compound, space group, case, functional, theoretical electronic band gap [eV], experiment
ordered Ta₀.₅Nb₀.₅C(112̄0) surface, P6̄m2, 6.2 Å thin film, DFT (PBE), 0.00, -
silver bismuth sulphide(112̄0) surface, R3̄m, 4.1 Å thin film, HSE06 hybrid DFT, 3.02, "bulk AgBiS2 (alloy, Fm-3m): band gap 0.98 eV (295 K, UV-Vis-NIR absorption)"
ScAlAs2, R-3m, "(11-20) surface, 7.6 Å film", optB86b-vdW, 0.17, -
GeSb₂STe₃, R3m, "ultrathin sheet, thickness 1 layer", HSE06 hybrid DFT, 0.62, -
TaNbSe2S2I4, -, sheet, r2SCAN meta-GGA, 1.62, -
GeZrO₄(010) surface, Cmmm, 13.4 Å thin film, HSE06@PBE, 3.11, -
wurtzite zinc telluride(101̄0) surface, P6₃mc, 11.3 Å thin film, HSEsol, 2.37, "ZnTe (P63mc): band gap 2.3 eV (nanostructure, micro-photoluminescence of single nanowires at room temperature)"
rock salt rubidium chloride(001) surface, Fm3̄m, 13.1 Å thin film, HSE06@PBE, 6.08, bulk RbCl (Fm-3m): band gap 8.3 eV